Simulation summary

| Formula | Symmetry | System | Method | Remark | Result | measured |
|---|---|---|---|---|---|---|
| WMo3Te8 | Pm | - | r2SCAN | - | density of states within about 0.4 eV of the Fermi energy 0.304 states/eV per atom | - |
| SrAl2PbO6 | I-42m | on the lattice of SrAl2TiO6 | PBEsol | - | calculated band gap E_g 0.22 eV | - |
| In2Al2S3Se | Pm | - | LDA | - | harmonic mean of the directional hole effective masses 0.516 m0 | - |
| calcite LuBO3 | R-3c | +2% biaxial strain in the (0001) plane, other dimensions held | PBE+D3(BJ) | - | harmonic mean of the directional hole effective masses 1.395 m0; elastic strain energy 11.23 meV atom⁻¹; ⟨σ_∥⟩ (tension positive) 7.513 GPa | - |
| AuIn3 | Immm | - | PBEsol | - | density of states within about 0.2 eV of the Fermi energy 0.392 states/eV per atom | - |
| KF | Fm-3m | +3.6% biaxial strain in the (111) plane, other dimensions held | PBEsol+D3(BJ) | - | elastic strain energy 11.87 meV atom⁻¹; ⟨σ_∥⟩ (tension positive) 2.722 GPa | - |
| ordered Ba0.5Ca0.5Si2 | P2/m | ε_[010] = +1%, uniaxial | PET-OMAD-S (machine-learned potential) | - | elastic strain energy 0.433 meV atom⁻¹; longitudinal stress in uniaxial tension (+) or compression (−) 0.585 GPa | - |
| LiYZr2O6 | Amm2 | - | PBE | without LO-TO splitting | ω_max(Γ) 763 cm-1 | - |
| Pb3Zn2S4Se | Cm | on the lattice of Pb3Sn2S4Se | PBE | - | mean nearest-neighbor separation 2.564 Å; average distance from the Zn site to its 6 nearest neighbors 2.961 Å | - |
| ScPb2SbO6 | Fm-3m | - | r2SCAN | - | harmonic mean of the directional hole effective masses 0.609 m0 | - |
| MgCdHgS3 | P3m1 | - | GW (G₀W₀@PBE) | - | calculated band gap E_g 1.34 eV | - |
| Cu2GaAlO4 | P2/m | fixed Cu2InAlO4 cell | PBE | without LO-TO splitting | ω_max(Γ) 634 cm-1 | - |
| Cd2Zn3S3Se2 | R3m | - | PBE+D3 | doubtful: it includes the strain energy of another functional's geometry | E_form -0.71 eV atom⁻¹ | - |
| B35 FeGe | - | opposite spins on successive (0001) layers | r2SCAN | doubtful: it includes the strain energy of another functional's geometry | ΔE relative to the FM-initialized calculation -6.39 meV per Fe atom | - |
| ordered PbSe0.25Te0.75 | R-3m | - | LDA | - | cell volume per atom 31.3 A^3/atom | - |
| Cd2SnSe3 | P-3m1 | on the lattice of Pb2SnSe3 | SevenNet-0 (machine-learned potential) | - | C11 30.37 GPa; C12 34.57 GPa; C13 14.55 GPa; C33 53.69 GPa; C44 0.09 GPa | - |
| Cd2SSe | R3m | - | Stillinger-Weber (force field) | - | cell volume per atom 26.2 A^3/atom | - |
| Ba2TiZrO6 | P4/mmm | - | PBEsol | - | cell volume per atom 13.6 A^3/atom | - |
| Hf5C2N3 | I4/mmm | ε_[001] = +2.4%, uniaxial | LDA | - | density of states within about 0.2 eV of the Fermi energy 0.247 states/eV per atom | - |
| AuTlI4 | P21/c | biaxially strained by +1.5% in the (001) plane | HSE06 | - | calculated band gap E_g 0.74 eV | - |
| CaCu5-type LaCo5 | P6/mmm | - | PBEsol | - | cell volume per atom 13.8 A^3/atom | volume = 14.96 Å³/atom (diffraction) |
| AuLi | P63/mmc | - | r2SCAN | - | cell volume per atom 18.3 A^3/atom | - |
| ordered AlSb0.75P0.25 | P-43m | - | PET-OMat-S+D3(BJ) (machine-learned potential) | without LO-TO splitting | ω_max(Γ) 371 cm-1 | - |
| ZnCdGa4O8 | F-43m | external pressure of 5 GPa | HSE06@PBE | - | calculated band gap E_g 3.78 eV | - |
| TiNiGeSi | Pm | biaxially strained by +1.6% in the (001) plane | PBEsol | - | cell volume per atom 14.1 A^3/atom | - |
| RuCo3Si4 | R3 | -4.5% uniaxial strain along [1-100] | LAK | - | net spin moment 0.24 μB per atom | - |
| In4PAs2Sb | R3m | - | SevenNet-l3i5 (machine-learned potential) | - | C44 17.96 GPa | - |
| CdZnIn4O8 | F-43m | external pressure of 20 GPa | HSE06@PBE | - | calculated band gap E_g 3.09 eV | - |
| FeNi | Pm-3m | - | r2SCAN | - | net spin moment 1.90 μB per atom | Fe0.5Ni0.5 (alloy, Fm-3m): saturation moment per atom = 1.69 μB (experimental value quoted from Swartzendruber et al.) |
| Ge2ZrTiO8 | P2 | - | MACE-MPA-0+D3(BJ) (machine-learned potential) | - | cell volume per atom 11.8 A^3/atom | - |
| FeB-type HfSi | Pnma | - | PET-OMat-S (machine-learned potential) | - | E_form -0.81 eV atom⁻¹ | formation enthalpy = -34 kcal/mol, or -0.737 eV/atom (298 K, listed as formation energy) |
| MnPtPdNi5 | Pmmm | - | PBEsol | - | E_form -0.04 eV atom⁻¹ | - |